Simulation summary

According to r2SCAN meta-GGA, MoN (molybdenum mononitride) (space group P63/mmc, hexagonal) (remark: doubtful: the average over energy may be far from the value at the Fermi level itself, and can even change the other way) has a density of states within about 0.4 eV of the Fermi level of 0.392 states/eV per atom.
According to DFT (PBEsol), Bi7As (space group R3m) has a density of 9.582 g/cm³, a mean distance to the nearest neighbour of 2.944 Å, a lattice constant a of 8.891 Å, a lattice constant c of 11.68 Å, a mean distance from Bi to its 6 nearest neighbours of 3.239 Å and a mean distance from As to its 6 nearest neighbours of 3.232 Å.
According to DFT (PBE), the (001) surface of cubic TiS2 (space group Fd-3m) (12.0 Å film) has a surface energy of 0.4 J/m².
According to r2SCAN meta-GGA, ScSiGeNbTe8 (space group Cm, monoclinic) (remark: doubtful: it includes the strain energy of another functional's geometry) has an energy of formation of -0.4 eV per atom.
According to DFT (PBE), the (101) facet of FeO (iron(II) oxide) (space group P42/mmc, tetragonal) (4.9 Å thick) (remark: not the ground state) has a work function of 5.0 eV. Experimentally, FeO (NaCl type, Fm-3m) has a work function of 3.85 eV.
According to DFT-LDA, Mg4AsBr4Cl (space group P-6, hexagonal) has an energy of mixing from Mg4AsCl5 and Mg4AsBr5 in the P-62m structure of -4.435 meV/atom, a hole mass (harmonic mean over directions) of 1.775 m_e, a shear modulus (Hill average) of 9.48 GPa, a Young's modulus (Hill average) of 26.23 GPa, a highest zone-centre vibration of the computed cell of 333.7 cm⁻¹ and a Poisson's ratio (Hill average) of 0.384.
At the DFT (PBEsol) level, the PtAu (101) surface (space group P4/mmm, tetragonal) (3.7 Å thick) shows a work function of 5.4 eV.
According to DFT (PBE), Pt2NiCd (space group C2/m, monoclinic) has an energy of formation of -0.1 eV per atom.
At the r2SCAN+rVV10 level, the ordered Mg0.2Zn0.8S (11-20) surface (space group R3m, rhombohedral) (7.8 Å thick) shows an ionization potential of 6.4 eV.
At the r2SCAN meta-GGA level, Te-site Bi (site 3 of 5) in Sn2Sb2Te5 (space group Cm, monoclinic) (1 in every 20 substituted) shows a mean distance from the doped site to its 5 nearest neighbours of 3.154 Å.
According to DFT (PBEsol), a neutral vacant N site in Zr2CN (space group R-3m, rhombohedral) (calculated in a cell of 28 atoms) has a mean outward shift of the defect site's first shell of neighbours of 0.071 Å and a largest shift of a host atom of 0.073 Å.
According to DFT-LDA, a neutral native Mg interstitial in α-magnesium chloride (space group R-3m, rhombohedral) ((0001)-oriented, in-plane biaxial strain of +2%, supercell size 36 atoms) has a calculated widest gap near the Fermi level of 3.700 eV and a calculated gap between filled and empty levels of 1.435 eV. Experimentally, undoped MgCl2 (R-3m) has a band gap of 7.5 eV (estimated from Cl K X-ray emission and absorption spectra).
At the MACE-MPA-0 (machine-learned potential) level, a neutral W-on-Te antisite (site 2 of 4) in WMoTe4 (space group P-3m1) (36-atom cell, from the pure elements) (remark: doubtful: it includes the strain energy of another functional's geometry) shows a defect formation energy of 3.7 eV.
At the DFT (PBEsol) level, an ultrathin sheet of ordered SnS0.5Se0.5 (space group Amm2, orthorhombic) (number of layers: 4) (remark: doubtful) shows an electron affinity of 4.0 eV.
According to DFT (PBE), P substituting for S in galena (PbS) (space group Fm-3m) (1 in 16) has a calculated widest gap near the Fermi level of 0.240 eV and a calculated gap between filled and empty levels of 0.000 eV. As measured, undoped PbS (Fm-3m) has a band gap of 0.41 eV (bulk).
According to DFT (PBEsol), the WMo2 (010) surface (space group Fmmm, orthorhombic) (8.9 Å thick) has a mean distance to the nearest neighbour of 2.656 Å, a distance between the film's outermost nuclei of 6.533 Å and a shortest distance between two atoms of 2.652 Å.
At the rev-vdW-DF2 level, a sheet of YCl (space group R-3m) (1 layer) shows a cleavage energy of 0.2 J/m².
At the r2SCAN meta-GGA level, GeSiO4 (space group Cmmm) shows a calculated smallest direct gap of 3.432 eV.
At the LAK level, ordered CdSe0.5S0.5 (space group P-4m2, tetragonal) shows a highest zone-centre vibration of the computed cell of 263.9 cm⁻¹.
At the r2SCAN meta-GGA level, MoRuSi (space group F-43m, cubic) shows a density of states within about 0.2 eV of the Fermi level of 0.150 states/eV per atom and a mean Fermi velocity of 3.405 10⁵ m/s.
According to DFT (PBEsol), CsKAg4Cl4IBr (space group Pm, monoclinic) has an elastic Debye temperature of 94.25 K.
According to WC, the (11-20) surface of Ca2SeTe (space group R3m) (4.7 Å film) has an electron affinity of 2.7 eV.
At the DFT (PBEsol) level, Be2ZnCdO4 (space group Pm, monoclinic) shows a shear modulus (Hill average) of 61.76 GPa, a Young's modulus (Hill average) of 163.0 GPa, a highest zone-centre vibration of the computed cell of 873.5 cm⁻¹ and an energy of mixing from BeZnO2 and BeCdO2 in the Pmn21 structure of 38.38 meV/atom.
According to r2SCAN meta-GGA, Y2AlGaO6 (space group R3, rhombohedral) has a hole mass (harmonic mean over directions) of 1.142 m_e, a shear modulus (Hill average) of 88.39 GPa, a Young's modulus (Hill average) of 222.0 GPa, an elastic constant C11 of 360.1 GPa, an elastic constant C12 of 179.7 GPa and an elastic constant C13 of 83.47 GPa.
According to PET-OMat-S+D3(BJ) (machine-learned potential), the (11-20) surface of Ca2NI (space group R-3m) (7.5 Å film) has a surface energy of 0.8 J/m².
At the vdW-DF-C09 level, an ultrathin sheet of MnBi2Te4 (space group R-3m, rhombohedral) (1-layer) shows an electron affinity of 4.1 eV.
At the DFT (PBEsol) level, the (001) surface of CoPt (space group Pmma) (18.2 Å film) shows a mean distance to the nearest neighbour of 2.573 Å, a distance between the film's outermost nuclei of 16.44 Å and a shortest distance between two atoms of 2.523 Å.
According to rVV10, NbMoS4 (space group Cm, monoclinic) has a density of states within about 0.4 eV of the Fermi level of 0.548 states/eV per atom.
According to DFT-LDA, In2Ga2AlAs5 (space group Cm, monoclinic) has a hole mass (harmonic mean over directions) of 0.060 m_e.
According to DFT (PBEsol), the Ru2CoNi3Al6 (010) surface (space group Cmmm, orthorhombic) (18.7 Å thick) has a calculated band gap of 0.0 eV.
At the PET-MAD-S 1.6 (machine-learned potential) level, the Ti3MoSi2C6 (100) surface (space group C2, monoclinic) (14.5 Å thick) shows a surface energy of 1.8 J/m².
According to WC, the ordered Hf0.5Ti0.5Si2 (010) surface (space group Amm2, orthorhombic) (7.2 Å thick) (remark: doubtful: it includes the strain energy of another functional's geometry) has a surface energy of 2.1 J/m².